With DFT (PBEsol), we obtain for ZnCd2MgTe4 (space group Pmm2, No. 25) (remark: doubtful) a mean electronic relative permittivity of 7.936 and a long-wavelength refractive index (mean over directions) of 2.817.
With DFT (r2SCAN), we obtain for ZnCd3Te4 (space group P3m1) (remark: doubtful) a mean electronic relative permittivity of 7.445 and a long-wavelength refractive index (mean over directions) of 2.729.
Calculations on Zn4SeTe3 (space group P3m1, No. 156) with DFT (PBEsol) (remark: doubtful) yield a mean electronic relative permittivity of 8.601, a mean lattice thermal conductivity at 300 K of 9.602 W/(m K), a lattice thermal conductivity across the c axis at 300 K of 10.05 W/(m K), a lattice thermal conductivity along the c axis at 300 K of 8.696 W/(m K), a mean lattice thermal conductivity at 300 K with a single isotope of each element of 9.923 W/(m K) and a long-wavelength refractive index (mean over directions) of 2.933.
With DFT (r2SCAN), we obtain for TiAg3LiS4 (space group P-43m, No. 215) a mean electronic relative permittivity of 5.338, a long-wavelength refractive index (mean over directions) of 2.311 and a birefringence (extraordinary less ordinary index) of 0.000.
With DFT (PBEsol), we obtain for Al6AsSb5 (space group Pmm2, No. 25) (remark: doubtful) a mean electronic relative permittivity of 11.68, a mean lattice thermal conductivity at 300 K of 25.88 W/(m K), a mean lattice thermal conductivity at 300 K with a single isotope of each element of 26.25 W/(m K) and a long-wavelength refractive index (mean over directions) of 3.418.
Calculations on Li3NaK4S2Se2 (space group Fmm2, No. 42) with DFT (PBEsol) yield a mean electronic relative permittivity of 3.881 and a long-wavelength refractive index (mean over directions) of 1.970.
Experiment gives unstrained MgSe (phase not stated) a refractive index of 2.44 (at 589 nm). Experiment gives unstrained MgSe (rock-salt, Fm-3m) an electronic permittivity of 5.95. Calculations on zinc-blende MgSe (space group F-43m) (+1.2% biaxial strain in the (111) plane) with r2SCAN+D3(BJ) yield a mean electronic relative permittivity of 4.244, a long-wavelength refractive index (mean over directions) of 2.060 and a birefringence (extraordinary less ordinary index) of -0.005.
With BLYP, we obtain for SrBa2SO6 (space group Fm-3m, No. 225) a mean electronic relative permittivity of 4.006, a long-wavelength refractive index (mean over directions) of 2.002 and a birefringence (extraordinary less ordinary index) of 0.000.
With DFT (r2SCAN), we obtain for GaIn2AlO4F4 (space group Cm, No. 8) a mean electronic relative permittivity of 2.892 and a long-wavelength refractive index (mean over directions) of 1.701.
With AK13, we obtain for AgK3Rb2O2Te (space group Pmm2, No. 25) a mean electronic relative permittivity of 2.794 and a long-wavelength refractive index (mean over directions) of 1.671.
Calculations on In2Al3As3P2 (space group Imm2) with DFT (PBEsol) (remark: doubtful) yield a mean electronic relative permittivity of 10.38 and a long-wavelength refractive index (mean over directions) of 3.221.
Experiment gives GeO2 (P42/mnm) an electronic permittivity of 4.4 (along c). Experiment gives GeO2 (hexagonal, P3121) a size of the birefringence of 0.04. Experiment gives GeO2 (quartz, P3121) a refractive index of 1.735. Calculations on α-cristobalite GeO2 with DFT (PBEsol) yield a mean electronic relative permittivity of 2.986, a long-wavelength refractive index (mean over directions) of 1.728 and a birefringence (extraordinary less ordinary index) of -0.007.
With DFT (PBEsol), we obtain for InAl4Sb4P (space group Cm) (remark: doubtful) a mean electronic relative permittivity of 12.50 and a long-wavelength refractive index (mean over directions) of 3.535.
As measured, SiN (phase not stated) has a refractive index of 2.2 (at 1550 nm, LPCVD film, nominal composition). With DFT (PBEsol), we obtain for SiN (space group Pnnm, No. 58) a mean electronic relative permittivity of 5.351 and a long-wavelength refractive index (mean over directions) of 2.313.
Calculations on K2YBiS4 (space group P2/m) with DFT (PBEsol) yield a mean electronic relative permittivity of 6.103 and a long-wavelength refractive index (mean over directions) of 2.470.
Experiment gives unstrained Ta2O5 (phase not stated) an electronic permittivity of 4.84 (refractive index squared) and a refractive index of 2.28 (at 400 nm). Calculations on Ta2O5 (space group Pmmn, No. 59) (+4.5% biaxial strain in the (001) plane) with DFT (r2SCAN) yield a mean electronic relative permittivity of 4.967 and a long-wavelength refractive index (mean over directions) of 2.229.
Calculations on CdSrRb2Cl6 (space group Fm-3m, No. 225) with AK13 yield a mean electronic relative permittivity of 2.303, a long-wavelength refractive index (mean over directions) of 1.518 and a birefringence (extraordinary less ordinary index) of 0.000.
Calculations on Al4Ga3InAs8 (space group R3m, No. 160) (on the lattice of InGa3Al4P8) with DFT (PBEsol) (remark: doubtful) yield a mean electronic relative permittivity of 10.53 and a long-wavelength refractive index (mean over directions) of 3.245.
Calculations on TiZrRa2O6 (space group Fm-3m, No. 225) with r2SCAN+D3(BJ) yield a mean electronic relative permittivity of 5.233, a long-wavelength refractive index (mean over directions) of 2.288 and a birefringence (extraordinary less ordinary index) of 0.000.
With r2SCAN+D4, we obtain for Cd2AlBiO6 (space group R3) (on the lattice of Mg2AlBiO6) a mean electronic relative permittivity of 4.569 and a long-wavelength refractive index (mean over directions) of 2.138.
Calculations on AuCuBa4O4Cl2 (space group C2/m, No. 12) with DFT (PBEsol) yield a mean electronic relative permittivity of 3.817 and a long-wavelength refractive index (mean over directions) of 1.954.
With DFT (PBEsol), we obtain for Zn3MgTe2SSe (space group Amm2, No. 38) (remark: doubtful) a mean electronic relative permittivity of 7.349 and a long-wavelength refractive index (mean over directions) of 2.711.
Calculations on Cs4Sr4AsPBi2 (space group I4mm, No. 107) with DFT (PBEsol) (remark: doubtful) yield a mean electronic relative permittivity of 6.747 and a long-wavelength refractive index (mean over directions) of 2.598.
Calculations on AlLi2BSe4 (space group I-4, No. 82) with SOGGA11 yield a mean electronic relative permittivity of 5.642, a long-wavelength refractive index (mean over directions) of 2.375 and a birefringence (extraordinary less ordinary index) of 0.054.
Calculations on MgCdZn2Te4 (space group R3m) with DFT (PBEsol) (remark: doubtful) yield a mean electronic relative permittivity of 8.149 and a long-wavelength refractive index (mean over directions) of 2.855.
With DFT (r2SCAN), we obtain for Li2ClBr (space group I-42d, No. 122) a mean electronic relative permittivity of 2.539, a long-wavelength refractive index (mean over directions) of 1.593 and a birefringence (extraordinary less ordinary index) of 0.001.
With DFT (PBEsol), we obtain for elpasolite LuNaCs2Br6 a mean electronic relative permittivity of 3.208, a long-wavelength refractive index (mean over directions) of 1.791 and a birefringence (extraordinary less ordinary index) of 0.000.
Calculations on Al4NP2As (space group Pmm2, No. 25) (-1% uniaxial strain along [001]) with DFT (r2SCAN) (remark: doubtful) yield a mean electronic relative permittivity of 7.687 and a long-wavelength refractive index (mean over directions) of 2.772.
Calculations on CdZnMg4O6 (space group C2/m, No. 12) with r2SCAN+D3(BJ) yield a mean electronic relative permittivity of 3.629 and a long-wavelength refractive index (mean over directions) of 1.905.
Calculations on ZnBeSe2 (space group P-4m2, No. 115) with DFT (LDA) yield a mean electronic relative permittivity of 6.704, a long-wavelength refractive index (mean over directions) of 2.589 and a birefringence (extraordinary less ordinary index) of 0.017.
Calculations on Li2Nb2Se3Te (space group P3m1) with DFT (PBEsol) (remark: doubtful) yield a mean electronic relative permittivity of 14.02 and a long-wavelength refractive index (mean over directions) of 3.744.
Measurements on HfO2 (phase not stated) find an electronic permittivity of 4 (refractive index squared) and a refractive index of 1.95 (infrared). With DFT (LDA), we obtain for t-HfO2 a mean electronic relative permittivity of 5.170, a long-wavelength refractive index (mean over directions) of 2.274 and a birefringence (extraordinary less ordinary index) of -0.096.